First-principles data

rock-salt CaTe (Fm-3m, no. 225) by GLLB-SC => theoretical minimum direct energy gap 4.055 eV
Hg3K3Rb3Te2Se (Imm2, no. 44) by DFT (PBEsol) => theoretical minimum direct energy gap 1.815 eV
ZnCa2O3 (P2_1/m, no. 11) by DFT (PBEsol) => theoretical minimum direct energy gap 3.263 eV
Zn4PbTe5 (Imm2, no. 44), using the HgZn4Te5 cell parameters by r2SCAN meta-GGA => theoretical minimum direct energy gap 1.797 eV
MoLaN3 (Pmc2_1, no. 26), uniaxial strain ∥ [010]: -1.6% by DD-RSH-CAM+SOC => theoretical minimum direct energy gap 2.212 eV
Li3Cl2At (Imm2, no. 44) by OFR2 => theoretical minimum direct energy gap 3.664 eV
WCaO4 (P2/c, no. 13), -1.6% isotropic strain within the (100) plane by vdW-DF-cx => theoretical minimum direct energy gap 3.424 eV
MgTe (Fm-3m, no. 225) by MN12-SX => theoretical minimum direct energy gap 3.429 eV; vs experiment: MgTe (F-43m): band gap = 3.5 eV (quoted in the Experimental column of Table 1)
Na3TaSSe3 (R3m) by HLE16 => theoretical minimum direct energy gap 2.831 eV
AlInS3 (R3c, no. 161), uniaxial ε_[0001] = -4.5%, ε⊥ = 0 by r2SCAN meta-GGA => theoretical minimum direct energy gap 2.704 eV
Zn2CdMg2S5 (I-4m2, no. 119), +3% isotropic strain within the (001) plane by DD-RSH-CAM => theoretical minimum direct energy gap 3.966 eV
Al3GaSbAs3 (R3m, no. 160), uniaxial strain ∥ [1-100]: -2.4% by M08-HX => theoretical minimum direct energy gap 3.662 eV
BiOF (P3m1) by rVV10 => theoretical minimum direct energy gap 2.367 eV; vs experiment: BiOF (P4/nmm): band gap = 3.6 eV (direct)
CaMgC3 (Pmn21) by DFT-LDA (remark: doubtful: the cell isn't fully relaxed) => theoretical minimum direct energy gap 1.663 eV
CaSbO2Cl (P21/m), +2% biaxial strain in the (001) plane, other dimensions held by evGW@r2SCAN => theoretical minimum direct energy gap 6.104 eV
wurtzite-derived Mg2PN3, +2% isotropic strain within the (100) plane by DD-r2SCANH => theoretical minimum direct energy gap 6.742 eV